- CsLiPtF6 [P312, no. 149], same cell size and shape as RbLiPtF6: r2SCAN static dielectric constant 5
- RbNa2P [Fm-3m, no. 225]: PBEsol (remark: doubtful: two programs disagree under PBEsol) static dielectric constant 22
- MgBi2ZrO6 [R-3, no. 148]: PBEsol static dielectric constant 48
- alpha-cristobalite germanium dioxide [P41212, no. 92], (110) in-plane biaxial strain of +3%, no out-of-plane cell relaxation: r2SCAN static dielectric constant 5; vs measured: unstrained GeO2 (P42/mnm): static permittivity 14.5 (single crystal, in the basal plane, infrared reflectance)
- CaAg2SiS4 [I222, no. 23]: PBEsol (remark: doubtful) static dielectric constant 17
- scandium oxide (Sc2O3) [C2/m, no. 12]: PBEsol static dielectric constant 20; vs measured: Sc2O3 (Ia-3): static permittivity 14
- LaGeTaO6 [P-31c]: PBEsol static dielectric constant 24
- Mg2In2O5 [R3m, no. 160]: PBEsol static dielectric constant 14